Task: estimate the DFT (PBEsol) result for K2TaNbO6 in P4/mmm (remark: without LO-TO splitting).
Answer: top zone-centre optical mode 833 cm-1

Q: What does DFT (PBE) give for Ti2TaC2Si in P63mc?
A: The volume is 12 Å^3/atom.

Task: estimate the DFT (PBE) result for rock-salt NaF in Fm-3m (+1% uniaxial strain along [110]) (remark: without LO-TO splitting).
Answer: top zone-centre optical mode 230 cm-1
Experiment gives unstrained NaF (Fm-3m) a highest zone-centre phonon of 250.5 cm⁻¹.

Task: estimate the DFT (r2SCAN) result for zeta phase FeZn13 (+1.5% biaxial strain in the (001) plane).
Answer: a-axis length 10.77 Å, lattice constant b 7.566 Å, lattice parameter c 4.951 Å, mass per unit volume 7.597 g/cc, ⟨dNN⟩ 2.531 Å and smallest first-neighbour distance of iron 2.476 Å
When FeZn13 (C2/m) is measured, a = 13.408, b = 7.605, c = 5.074 Å (X-ray diffraction, on the paper's own axes). When unstrained FeZn13 (monoclinic, C2/m) is measured, the density is 7.18 g/cm³.

Task: estimate the WC result for PbGe2C3 in P3m1.
Answer: orientationally averaged effective hole mass (harmonic average) 0.244 mₑ

Q: What does DFT (PBE) give for cotunnite-type SrH2 (-3.6% biaxial strain in the (001) plane)?
A: The me* is 0.57 mₑ.

Task: estimate the MACE-MPA-0 (machine-learned potential) result for Pb3Ge2Sn in P3m1 (remark: doubtful: it relaxed to a cell whose proportions differ from the given one's by over 8%).
Answer: volume 34 Å^3/atom

Task: estimate the GFN1-xTB (tight binding) result for ordered WS1.5Se0.5 in Cm (-2% biaxial strain in the (100) plane).
Answer: volume 17 Å^3/atom

Task: estimate the DFT (PBEsol) result for NiZn3 in Pm-3m (on the lattice of NiPt3).
Answer: electronic density of states near the Fermi level (within about 0.2 eV) 0.389 states/eV per atom, avg. Fermi velocity vF 8.763 10⁵ m/s and largest single-site spin moment (m_max) 0.000 Bohr magnetons

Task: estimate the DFT (PBE) result for CsRbZrI6 in F-43m (remark: without LO-TO splitting).
Answer: top zone-centre optical mode 178 cm-1

Q: What does CHGNet 0.3.0 (machine-learned potential) give for ordered Hf0.5Ti0.5S2 in I-4m2 (at 5 GPa)?
A: The volume is 19 Å^3/atom.

Q: What does DFT (PBEsol) give for ZrO2 in P42/nmc (-0.8% biaxial strain in the (001) plane)?
A: The calculated minimum direct band gap is 4.147 eV.
As measured, ZrO2 (tetragonal, P42/nmc) has a smallest direct gap of 5.87 eV (film, nanostructure, 5 nm layers in Al2O3 nanolaminate, Al2O3 absorption subtracted, optical transmission and reflection).